Computed values

Task: estimate the r2SCAN result for Cu3Mn2 [I4/mmm, no. 139] (on the lattice of Mn2Au3).
Answer: density of states within about 0.2 eV of the Fermi level 0.461 states/eV per atom, spin polarisation near the Fermi level -27.08 % and largest spin moment on one atom 4.220 μB

Q: What does r2SCAN give for Cr2MoN4V [P3m1, no. 156] (P3m1 order with 4% unlike pairs)?
A: The density is 7.337 g/cm³, the mean distance to the nearest neighbour is 2.055 Å, the lattice constant a is 2.761 Å and the lattice constant c is 21.04 Å.

Task: estimate the PET-MAD-S 1.6 (machine-learned potential) result for AsBa4Te3 [Pm-3m, no. 221].
Answer: bulk modulus 33 GPa

Q: What does TM give for D022 Pt3V (-3% uniaxial strain along [001])?
A: The density of states within about 0.2 eV of the Fermi level is 0.930 states/eV per atom, the mean Fermi velocity is 2.999 10⁵ m/s, the spin polarisation near the Fermi level is 34.12 % and the largest spin moment on one atom is 0.585 μB.
In the lab, unstrained Pt3V (phase not stated) shows an ordered moment of 1 μB (for V, 1.7 K, atomically ordered).

Task: estimate the HSE06 result for ordered MnSe0.5Te0.5 [P3m1, no. 156] (on the lattice of Cd2SeTe).
Answer: mean distance to the nearest neighbour 2.698 Å and mean distance from the Mn site to its 4 nearest neighbours 2.755 Å

Task: estimate the MACE-MPA-0 (machine-learned potential) result for paramontroseite VO2 [Pnma] (-2.4% biaxial strain in the (010) plane, other dimensions held) (remark: doubtful: it relaxed to a cell whose proportions differ from the given one's by over 8%).
Answer: energy relative to the unstrained cell 11.48 meV/atom and mean in-plane stress, positive in tension -6.658 GPa

Task: estimate the PBEsol+DMFT result for RhSbTa5V [Pmm2, no. 25].
Answer: largest lasting moment of a d shell in the paramagnet 0.702 μB, largest instantaneous moment of a d shell 1.992 μB and mass enhancement of the quasiparticles 1.230

Q: What does optB88-vdW give for 1T-HfS2 (remark: without LO-TO splitting)?
A: The highest zone-center phonon frequency is 329 cm⁻¹.
Experiment gives HfS2 (P-3m1) a highest zone-centre phonon of 336 cm⁻¹ (single crystal, Raman scattering).

Task: estimate the GW (G₀W₀@PBEsol) result for ordered Ge0.5Sn0.25Si0.25O2 [Pmmm, no. 47] (+1% uniaxial strain along [001]).
Answer: calculated band gap 3.68 eV

Q: What does CHGNet 0.3.0+D3(BJ) (machine-learned potential) give for BeTe [F-43m] (-0.8% biaxial strain in the (111) plane)?
A: The volume is 21.6 Å³ per atom.

Task: estimate the PBEsol result for Rh3W [P6_3/mmc, no. 194].
Answer: volume 13.9 Å³ per atom
Experimentally, it has a volume of 14.00 Å³/atom (diffraction).

Q: What does MS2 give for a sheet of WMo2S6?
A: The electron affinity is 4.38 eV.

Task: estimate the PBEsol result for TaCu8 [I4/mmm].
Answer: formation energy 0.12 eV per atom

Q: What does r2SCAN give for Al4AsN2Sb [Pmm2, no. 25] (+1% biaxial strain in the (100) plane) (remark: doubtful: the k-mesh, or the interpolation on it, may be too coarse)?
A: The energy relative to the unstrained cell is 2.303 meV/atom and the mean in-plane stress, positive in tension is 1.960 GPa.

Q: What does LDA give for AuIn2Ni3 [P6/mmm, no. 191] (-2.4% biaxial strain in the (0001) plane, other dimensions held)?
A: The density of states within about 0.2 eV of the Fermi level is 0.742 states/eV per atom, the energy relative to the unstrained cell is 22.45 meV/atom and the mean in-plane stress, positive in tension is -9.987 GPa.

Task: estimate the SCAN result for Hg5MgSe5Te [Pmm2, no. 25].
Answer: calculated band gap 0.00 eV